BaLi2GeS4 in I-42m, (100) surface, 6.7 Å film by r2SCAN → E_vac − E_VBM 6.39 eV
ZrO2, (100) film, about 8 Å thick, with S for the outermost O by PBE → E_vac − E_VBM 6.45 eV
Sr2NF, (11-20) film, about 8 Å thick ({110} on the underlying cubic axes), with Br for the outermost F by PBE → E_vac − E_VBM 2.77 eV
CaCd2P2 in P-3m1, (11-20) surface, 8.6 Å film by r2SCAN → E_vac − E_VBM 4.48 eV
BeSTeZn (0 1 0) surface in Cm, d_slab = 5.8 Å by PBEsol → E_vac − E_VBM 5.74 eV
Si2CGe in Pmn21, (100) surface, 8.5 Å film by revPBE+D3(BJ) → E_vac − E_VBM 4.68 eV
beta-Ga2O3 in C2/m, (001) surface, 11.2 Å film by r2SCAN → E_vac − E_VBM 7.07 eV
AlAs3Ga2In3P3 (10-10) surface in P31m, d_slab = 6.2 Å by r2SCAN (remark: doubtful: the step to a band edge, which was taken from another method's bands, may not hold here) → E_vac − E_VBM 5.55 eV
In2PSb (11-20) surface in P3m1, d_slab = 4.4 Å by r2SCAN → E_vac − E_VBM 5.46 eV
BrCl2Na3 (1 1 0) surface in I4/mmm, d_slab = 11.4 Å by r2SCAN → E_vac − E_VBM 6.84 eV
pyrite FeS2 in Pa-3, (001) surface, 8.0 Å film by PBE (remark: doubtful) → E_vac − E_VBM 4.51 eV
3R-molybdenum(IV) sulfide in R3m, 2D form, 2L by LDA (remark: doubtful) → E_vac − E_VBM 5.63 eV [measured: MoS2 (2H monolayer, P63/mmc): ionisation energy 6.02 eV (monolayer, UPS)]
wurtzite magnesia (10-10) surface in P6_3mc, d_slab = 11.4 Å by LDA → E_vac − E_VBM 5.77 eV [measured: MgO (Fm-3m): ionisation energy 6.7 eV (MIES)]
β-indium monoselenide in P6_3/mmc, 2D form, 2L by LDA → E_vac − E_VBM 5.88 eV
romarchite (stannous oxide), 2D form, 2L by r2SCAN+D3(BJ) → E_vac − E_VBM 4.70 eV [measured: SnO (P4/nmm): ionisation energy 4.65 eV (film, p-type, measured in air, photoelectron spectroscopy in air)]
diamond cubic silicon (1 1 1) surface, H-capped slab of thickness 12.6 Å by PBE → E_vac − E_VBM 4.78 eV
orthorhombic yttrium chromite (0 0 1) surface, d_slab = 5.2 Å by PBEsol (remark: not the ground state) → E_vac − E_VBM 3.98 eV
SrHBr (strontium hydride bromide) in P4/nmm, (1 0 0) face, d_slab = 12.5 Å by HSE06@PBE → E_vac − E_VBM 5.94 eV
Lu2PBi in R-3m, (11-20) surface, 4.0 Å film by PBEsol → E_vac − E_VBM 4.46 eV
tetragonal gamma-lithium metaaluminate (0 0 1) surface, d_slab = 9.4 Å by PW91 → E_vac − E_VBM 6.40 eV
B1 potassium hydride (1 1 0) surface, d_slab = 15.9 Å by LAK → E_vac − E_VBM 3.66 eV
wurtzite GeSi (10-10) surface, H-capped slab of thickness 16.9 Å by PBEsol → E_vac − E_VBM 4.26 eV
α-CsHF2 in I4/mcm, (100) surface, 12.2 Å film by PBEsol → E_vac − E_VBM 7.55 eV
Ge3Si (10-10) surface in P6_3mc, H-capped slab of thickness 13.6 Å by rSCAN → E_vac − E_VBM 4.52 eV
Al4F3N3 (1 0 0) surface in C2, d_slab = 16.2 Å by PBE+D3(BJ) → E_vac − E_VBM 4.76 eV
CLi4SrTe (11-20) surface in R3m, d_slab = 4.3 Å by PBEsol (remark: doubtful: the cells may differ in a second way, such as a distortion that only some of them made, so their differences needn't come from the stated change) → E_vac − E_VBM 3.04 eV
PtS2Se2Sn in Pm, 2D form, thickness 1 layer by LDA (remark: doubtful) → E_vac − E_VBM 5.59 eV
KYC4 in C2/m, (010) surface, 7.7 Å film by LDA → E_vac − E_VBM 5.97 eV
pyrite-type zinc diselenide (1 1 0) surface, d_slab = 6.6 Å by PBE+D3(BJ) → E_vac − E_VBM 5.03 eV
Mg3P2 (magnesium phosphide) in P-3m1, (11-20) face, d_slab = 8.3 Å by PBEsol → E_vac − E_VBM 4.37 eV
MoSe4W in Pmma, 2D form, thickness 1 layer by r2SCAN+rVV10 → E_vac − E_VBM 5.42 eV
Ta2O5 in Pmmn, (010) surface, 6.5 Å film by PBEsol → E_vac − E_VBM 5.64 eV